Computed values

compound	symmetry	case	functional	remark	result	experimental value
intermetallic MgRhPdZn	F-43m	(110) facet, 8.6 Å thick layer	HISS+SOC	-	calculated band gap 0.00 eV	-
sinoite (disilicon dinitride oxide)	-	Ir replacing Si (Ir_Si), 1/24 substitution	DFT (PBEsol)	doubtful: the cell isn't fully relaxed	substitution energy 8.32 eV	-
AgBi3O4Br2	Amm2	Ge substituting for Bi (site 2 of 3), 1 in 9	DFT (PBEsol)	doubtful: it relaxed to a cell whose proportions differ from the given one's by over 8%	substitution energy 0.74 eV	-
H4Mn2P2SO9	P1	dopants far apart	vdW-DF-cx	not the ground state; doubtful: it includes the strain energy of another functional's geometry	interaction energy of the pair (negative for attraction) 0.662 eV	-
intermetallic SrCaAu2Ga2	P-3m1	(11-20) facet, 9.1 Å thick layer	HSE06 hybrid DFT	-	density of states within about 0.2 eV of the Fermi level 0.470 states/eV per atom	-
argutite (germania)	-	-	HSE06 hybrid DFT	-	calculated widest gap near the Fermi level 3.823 eV; calculated gap between filled and empty levels 3.823 eV	band gap 4.68 eV (rutile)
gallium aluminum phosphide (Ga2AlP3)	Cc	(010) facet, 5.8 Å thick layer	HSE06 hybrid DFT	-	mean distance to the nearest neighbour 2.339 Å; distance between the film's outermost nuclei 4.260 Å; shortest distance between two atoms 2.321 Å	-
FrLiHgSe2	I-4m2	(100) surface, 6.6 Å film	TASK	-	ionization potential 4.41 eV	-
Pt2Co2SiGe	P4mm	Ga substituting for Si, 1 in 4	AM05	-	density of states within about 0.4 eV of the Fermi level 0.962 states/eV per atom; spin polarisation near the Fermi level -40.12 %; net spin moment of the cell 4.831 μB; largest spin moment on one atom 0.935 μB	-
Ca2CrTaO6	C2/m	Pb substituting for Cr, 1 in 4	HSE06 hybrid DFT	not the ground state; doubtful: the moment doesn't fit the electron count, so bands are partly filled on this k-mesh	calculated widest gap near the Fermi level 1.742 eV; calculated gap between filled and empty levels 0.000 eV; net spin moment of the cell 9.5 μB; largest spin moment on one atom 2.842 μB	-
intermetallic Hf2Zn2Ga	Cmmm	(110) facet, 12.0 Å thick layer	mTASK	-	density of states within about 0.2 eV of the Fermi level 0.631 states/eV per atom	-
francium rubidium tantalum telluride (FrRb2TaTe4)	I-42m	-	DFT (PBEsol)	-	elastic constant C44 -2.33 GPa	-
In2STe2	Imm2	(100) surface, 4.4 Å film	HSE12	-	electron affinity 3.44 eV	-
TeAsCl	-	O replacing Cl (O_Cl) in a sheet, 1/12 substitution	HSE06 hybrid DFT	doubtful	ionization potential 5.62 eV	-
TiCu2Ga	Fm-3m	(110) surface, 8.4 Å film	DFT-LDA	doubtful: it includes the strain energy of another functional's geometry	surface energy 1.99 J/m²	-
silver cadmium aluminum oxide (AgCd2AlO4)	I-42m	(100) facet, 7.6 Å thick layer	HSE12s	doubtful: this k-mesh is coarse for a metal	electron affinity 5.88 eV	-
intermetallic Hf2MoZn2	Cmmm	Ti replacing Mo (Ti_Mo), 1/7 substitution	PET-OMat-S (machine-learned potential)	-	substitution energy -0.03 eV	-
yttrium scandium aluminum nitride (YSc2AlN4)	R-3m	neutral missing Al atom (v_Al), 32 atoms per supercell, pure elements as reference	r²SCAN+rVV10	-	formation energy 8.31 eV	-
barium copper arsenide (BaCuAs)	I41md	Sb replacing As (Sb_As), 1/10 substitution	r²SCAN+rVV10	-	substitution energy 0.36 eV	-
Rb2NiBr4Cl2	I4/mmm	(101) facet, 5.8 Å thick layer	r2SCAN meta-GGA	-	ionization potential 6.25 eV	-
intermetallic Co2PtCu2	Immm	(110) facet, 6.3 Å thick layer	DFT (PBEsol)	-	surface energy 1.91 J/m²	-
zirconium rhodium arsenide (ZrRhAs)	P-62m	(10-10) facet, 5.7 Å thick layer	HSEsol	doubtful: the cells may differ in a second way, such as a distortion that only some of them made, so their differences needn't come from the stated change	work function 3.64 eV	-
In2Ge2O7	Fd-3m	Au substituting for Ge, 1 in 8	HSE06 hybrid DFT	-	calculated widest gap near the Fermi level 1.980 eV; calculated gap between filled and empty levels 1.980 eV; net spin moment of the cell 1 μB; largest spin moment on one atom 0.369 μB	undoped In2Ge2O7 (C2/m): band gap 4.43 eV
zirconium niobium aluminum carbide (ZrNbAlC)	P-3m1	Ge replacing Al (Ge_Al), 1/8 substitution	TM	doubtful: it includes the strain energy of another functional's geometry	substitution energy -0.65 eV	-
intermetallic La4PdAg3	P4/mmm	Au replacing Ag (Au_Ag) (14-fold site), 1/12 substitution	r²SCAN+D3(BJ)-ATM+SOC	doubtful: it includes the strain energy of another functional's geometry	substitution energy -1.27 eV	-
Ac2O3 (actinium(III) oxide)	P-3m1	S replacing O (S_O) (6-fold site), 1/27 substitution	DFT (PBEsol)	-	substitution energy 2.19 eV	-
NaBaIrH6	F-43m	Cd substituting for Ir, 1 in 4	PBEsol+SOC	-	net spin moment of the cell 0.993 μB; largest spin moment on one atom 0.075 μB; largest orbital moment on one atom, in size 0.006 μB	-
wolframite-type magnesium molybdate	-	-	PBE0+SOC	-	calculated widest gap near the Fermi level 4.855 eV; calculated gap between filled and empty levels 4.855 eV	MgMoO4 (C2/m): band gap 4.97 eV (single crystal, optical absorption edge)
Ti3VC2N2	C2/m	(010) facet, 4.5 Å thick layer	DFT (PBEsol)	-	work function 3.80 eV	-
intermetallic NbRhAu	I4mm	(110) facet, 9.5 Å thick layer	WC	doubtful: it includes the strain energy of another functional's geometry	surface energy 1.73 J/m²	-
intermetallic Co3PtNi2	-	film with its surfaces parallel to the (001) planes, with a thickness of about 10 Å	r2SCAN meta-GGA	-	work function 4.64 eV	-
cesium iridium sulfide (CsIrS2)	P63/mmc	Sb replacing S (Sb_S), 1/16 substitution	DFT (PBEsol)	doubtful: the moment doesn't fit the electron count, so bands are partly filled on this k-mesh	net spin moment of the cell 0.778 μB; largest spin moment on one atom 0.114 μB	-